Calculated properties

DFT-HSE06 gives a sheet of SnSe2 (+3% biaxial strain in its plane) an IP of 6.76 eV.
DFT-PBEsol predicts that monoclinic TiTaNbN3 [C2/c, No. 15] has a ΔH_f of -1.42 eV/atom.
PET-OMat-S+D3(BJ) (machine-learned potential) predicts that triclinic SnSeS [P1, No. 1] (+1% biaxial strain in the (001) plane) has an average volume per atom of 24.2 Å³ per atom.
DFT-PBEsol predicts that zinc-blende SiGe [F-43m] (+0.8% biaxial strain in the (110) plane) has a lowest zone-center optical phonon frequency (negative if imaginary) of 398.8 cm^-1.
MACE-MPA-0 (machine-learned potential) predicts that rutile GeO2 (+1.5% biaxial strain in the (110) plane) has a lowest zone-center optical phonon frequency (negative if imaginary) of 166.4 cm^-1.
HSE06@PBE gives tetragonal Hf2ZrSnSe8 [I-42m, No. 121] a computed VBM–CBM gap of 1.27 eV.
DFT-PBEsol predicts that Ta2W3 [Fmmm] (-1.2% biaxial strain in the (010) plane) has an average volume per atom of 16.2 Å³ per atom.
DFT-PBEsol predicts that M'-type YTaO4 (+1.2% biaxial strain in the (001) plane) has a lattice constant a of 5.166 angstrom, a unit-cell parameter b of 5.487 angstrom, a c lattice constant of 5.246 angstrom, a theoretical density of 7.510 g/cm3, a mean nearest-neighbour distance of 1.982 angstrom and a shortest center-to-vertex distance in the Y coordination polyhedron of 2.266 angstrom. Measurements on YTaO4 (M' monoclinic, P2/c) find a density of 7.55 g/cm³ (lightly doped phosphor). Measurements on YTaO4 (P2/c) find a = 5.11, c = 5.292 Å (XRD, on the paper's own axes).
rigid-ion Morse (force field) predicts that orthorhombic Mg3ZnO4 [Imm2, No. 44] has an average volume per atom of 11.2 Å³ per atom.
DFT-PBEsol predicts that trigonal HfZrN2 [P3m1, No. 156] (at 12 GPa) has an average volume per atom of 11.1 Å³ per atom.
DFT-PBE predicts that CsRbSn2I6 [P4/mmm] has a computed direct band gap of 0.188 eV. When Cs0.5Rb0.5SnI3 (alloy, Pnma) is measured, the band gap is 1.5 eV (film, photoluminescence peak).
DFT-r2SCAN predicts that hexagonal MnSb [P63/mmc, No. 194] (started as P63/mmc) has a density of states within about 0.4 eV of the Fermi energy of 0.427 states/eV per atom, a spin polarization near the Fermi level of 3.85 % and a maximum site-projected spin moment of 3.462 Bohr magnetons. Experiment gives MnSb (P63/mmc) an ordered moment of 3.3 μB (powder, for Mn, 293 K, form factor extrapolated to H = 0, neutron diffraction).
DFT-r2SCAN gives triclinic InGaAlSb3 [P1, No. 1] (Cm order with 71% unlike pairs) a lattice constant a of 4.442 angstrom, a unit-cell parameter b of 6.296 angstrom, a c lattice constant of 7.697 angstrom, a theoretical density of 5.139 g/cm3 and a mean nearest-neighbour distance of 2.689 angstrom.
WC gives tetragonal InSnTe2 [P4/mmm, No. 123] (-1% biaxial strain in the (001) plane) a computed VBM–CBM gap of 0.00 eV.
DFT-r2SCAN gives orthorhombic Pd3Au2CuSn2 [Pmm2, No. 25] a ΔH_f of -0.25 eV/atom.
DFT-PBE gives HfGeZr2O8 [P1] a lattice constant a of 5.073 angstrom, a unit-cell parameter b of 5.112 angstrom, a c lattice constant of 5.398 angstrom, a theoretical density of 6.731 g/cm3, a mean nearest-neighbour distance of 1.963 angstrom and a shortest center-to-vertex distance in the Ge coordination polyhedron of 1.829 angstrom.
DFT-HSE06 predicts that rhombohedral PbSnSb2 [R3m, No. 160] (at 3 GPa) has a computed VBM–CBM gap of 0.00 eV.
EAM (force field) predicts that orthorhombic Fe2NiCu2 [Immm, No. 71] (remark: without LO-TO splitting) has a highest Γ-point phonon frequency of 273 cm^-1.
DFT-r2SCAN predicts that HfTi2SiO8 [Pmmm] (at 7.5 GPa) has a lattice constant a of 2.941 angstrom, a unit-cell parameter b of 6.391 angstrom, a c lattice constant of 6.436 angstrom, a theoretical density of 5.907 g/cm3, a mean nearest-neighbour distance of 1.884 angstrom and a shortest center-to-vertex distance in the Ti coordination polyhedron of 1.877 angstrom.
DFT-PBEsol predicts that KInHf2O6 [P4/mmm] (at 5 GPa) has an average volume per atom of 13.0 Å³ per atom.
PW91 gives trigonal Ni2SeTe [P-3m1, No. 164] an average volume per atom of 17.1 Å³ per atom.
DFT-r2SCAN predicts that LaRu2BiO6 [R32] has a density of states within about 0.2 eV of the Fermi energy of 0.430 states/eV per atom, a spin polarization near the Fermi level of -99.35 % and a maximum site-projected spin moment of 0.769 Bohr magnetons.
DFT-PBE predicts that monoclinic TaNb3O8 [C2/m, No. 12] (+1% uniaxial strain along [100]) has a maximum first-shell bond length around oxygen of 2.090 angstrom and a mean strain normal to the load axis of -0.403 %.
DFT-PBEsol gives tetragonal RhCd2 [P4/mmm, No. 123] (+1.6% biaxial strain in the (001) plane, other dimensions held) a lowest zone-center optical phonon frequency (negative if imaginary) of 79.99 cm^-1.
optB88-vdW gives orthorhombic Cd5Hg2SeTe6 [Imm2, No. 44] an average volume per atom of 35.8 Å³ per atom.
RPBE gives tetragonal Cu2CdSiSe4 [I-4, No. 82] (-1.2% biaxial strain in the (001) plane) a computed direct band gap of 0.771 eV.
Stillinger-Weber (force field) gives zinc-blende ZnS [F-43m] (-0.8% uniaxial strain along [001]) a lowest zone-center optical phonon frequency (negative if imaginary) of 473.8 cm^-1.
PET-OMAD-S (machine-learned potential) predicts that monoclinic Mg2GeSiN4 [Pc, No. 7] has a lowest zone-center optical phonon frequency (negative if imaginary) of 169.4 cm^-1.
DFT-PBEsol predicts that rhombohedral PdGeO2 [R-3m, No. 166] (+1.2% biaxial strain in the (0001) plane) has a computed VBM–CBM gap of 0.00 eV.
DFT-PBE predicts that InTe-I (remark: without LO-TO splitting) has a highest Γ-point phonon frequency of 176 cm^-1.
PBE0@PBE predicts that a nanosheet of Mg2IBr3 has a computed VBM–CBM gap of 5.32 eV.
HSE06@PBE predicts that wurtzite GaAs has a computed direct band gap of 1.226 eV. Measurements on GaAs (zincblende, F-43m) find a band gap of 1.42 eV (297 K, earlier measurement quoted from literature).